C11H8FN3O (Pc): calculated and measured properties

Volume
- calculated, r2SCAN+rVV10: 9.42 Å³/atom
- lab: 9.96 Å³/atom (173 K, diffraction)